First-principles data

trigonal In4Al2NAs5 (P3m1) ((0001)-plane biaxial strain: -2%) was studied in N12, where its cell volume per atom equals 23 Å³ per atom. cubic GdSn (Pm-3m) (lattice parameters set to LaSn values) was studied in PBEsol+SOC, where its magnetic moment per atom equals 3.5 Bohr magnetons per atom. hexagonal W3Co2Cu3 (P-62m) (lattice parameters set to Ti3Co2Cu3 values) was studied in PBEsol (remark: doubtful: the average over energy may be far from the value at the Fermi level itself, and can even change the other way), where its density of states N(E) averaged over approximately EF ± 0.2 eV equals 0.841 states/eV per atom. Within r²SCAN, tetragonal Ti3Ni4 (I4/mmm) is found to have an enthalpy of formation of -0.3 eV/atom. Within rev-vdW-DF2, monoclinic HfGe2SSe5 (Cm) is found to have a density of states N(E) averaged over approximately EF ± 0.2 eV of 0.361 states/eV per atom. Within HSE06, tetragonal In2Ga2BAs5 (I-4m2) is found to have an a-axis lattice constant of 5.600 Å, a length of lattice vector b of 5.600 Å, a lattice constant c of 29.14 Å, a volumetric mass density of 5.483 g/cc and an average nearest-neighbour interatomic distance of 2.414 Å. orthorhombic ZnHfO3 (Amm2) was studied in SevenNet-0 (machine-learned potential), where its cell volume per atom equals 17 Å³ per atom. orthorhombic ScB3N4 (Amm2) (ordered Imm2 structure) was studied in B3PW91 (remark: doubtful: a label or description may not fit the structure that was computed), where its extinction coefficient k at 193 nm equals 1.051. Within PET-MAD-S 1.6 (machine-learned potential), triclinic ZnSnGePAs (P1) is found to have a polycrystalline shear modulus in the Voigt-Reuss-Hill approximation of 36.63 GPa, a Hill-averaged Young's modulus of 91.58 GPa, a ν_VRH of 0.250, a polycrystalline P-wave velocity of 4.474 km/s, a transverse sound velocity vt of the polycrystalline aggregate of 2.583 km/s and an elastic Debye temperature θD of 305.0 K. Within r²SCAN, Ti2PtNi (P21/m) is found to have a density of states N(E) averaged over approximately EF ± 0.2 eV of 0.877 states/eV per atom. Experiment gives unstrained Si3N4 (P63/m) a volume of 10.39 Å³/atom (150 K, diffraction). Within r²SCAN, gamma-Si3N4 (Fd-3m) (-0.8% uniaxial strain along [110]) is found to have a cell volume per atom of 8 Å³ per atom. Within PET-OMat-S (machine-learned potential), orthorhombic In2Al2NSb3 (Pmm2) is found to have a lowest optical phonon frequency at Γ (imaginary shown as negative) of 40.88 cm^-1.